TPSS run on Mo2 Si6 W1 in C222 finished: atomic volume = 13.3 A^3/atom
PBEsol run on Cd5 Hg1 S3 Se3 in P3m1 finished: atomic volume = 26.5 A^3/atom
PBEsol run on Al1 As6 In5 in P-4m2 finished: atomic volume = 27.3 A^3/atom
PBE run on CrVO4-III, -1.5% uniaxial strain parallel to [001] finished: atomic volume = 11.8 A^3/atom [measured: unstrained CrVO4 (Cmcm): volume = 11.38 Å³/atom (diffraction)]
LDA run on dhcp Al finished: atomic volume = 16.0 A^3/atom [measured: Al (Fm-3m): volume = 16.41 Å³/atom (diffraction)]
PET-OMAD-S (machine-learned potential) run on Al1 C1 Hf1 Ta1 in P-3m1, P-3m1 site ordering, fraction of unlike pairs = 17% finished: atomic volume = 15.1 A^3/atom
PBEsol run on Hg1 Mg2 Te3 in P3m1 finished: atomic volume = 33.8 A^3/atom
PET-MAD-S 1.6 (machine-learned potential) run on Ba1 Hf1 O6 Sr1 Ti1 in Pmm2, -1.5% isotropic strain within the (001) plane finished: atomic volume = 13.2 A^3/atom
CHGNet 0.3.0 (machine-learned potential) run on Ga1 In1 O4 Zn1 in R3m finished: atomic volume = 12.2 A^3/atom
PET-OMat-S (machine-learned potential) run on CuAu-type NbIr finished: atomic volume = 16.2 A^3/atom [measured: volume = 15.67 Å³/atom (diffraction)]
PBE run on 4H-Ge in P63/mmc, -1.2% biaxial strain in the (0001) plane finished: atomic volume = 23.5 A^3/atom [measured: unstrained Ge (Fd-3m): volume = 22.63 Å³/atom (diffraction)]
r2SCAN run on P1 Ta1 in P-6m2, -1.2% isotropic strain within the (0001) plane finished: atomic volume = 15.6 A^3/atom
PET-OMat-S (machine-learned potential) run on InGaAlSb3 in P3m1 finished: atomic volume = 32.2 A^3/atom
PBE run on O4 Ru1 W1 in Cmmm, +2% isotropic strain within the (010) plane finished: atomic volume = 11.4 A^3/atom
PBE run on K6 O7 Si2 in P21/c, +4.5% isotropic strain within the (100) plane finished: atomic volume = 18.8 A^3/atom [measured: unstrained K6 O7 Si2 (P21/c): volume = 17.05 Å³/atom (diffraction)]
LDA run on C1 Cr1 S1 in Pmn21, -0.8% isotropic strain within the (001) plane finished: atomic volume = 10.5 A^3/atom
LDA run on Ag1 Al3 Cu2 in P2/m finished: atomic volume = 13.8 A^3/atom
PET-OMat-S (machine-learned potential) run on tetragonal BaTiO3 in P4mm, -1% biaxial strain in the (001) plane finished: atomic volume = 13.6 A^3/atom [measured: unstrained BaTiO3 (P4mm): volume = 12.85 Å³/atom (diffraction)]
PBEsol run on Sr2Pt5Mg5 in Amm2 finished: atomic volume = 19.9 A^3/atom
PBE+D3(BJ) run on SbNbSe2Te2 in P-6m2 finished: atomic volume = 24.3 A^3/atom
PW91 run on zinc blende GaN in F-43m finished: atomic volume = 11.8 A^3/atom [measured: GaN (P63mc): volume = 11.52 Å³/atom (diffraction)]
PBE run on S1 Zr3 in R-3c finished: atomic volume = 21.9 A^3/atom
PBE run on As5 Ga3 In2 in C2 finished: atomic volume = 25.9 A^3/atom
PBEsol run on Ba1 Hf2 O6 Sr1 in P4/mmm finished: atomic volume = 14.1 A^3/atom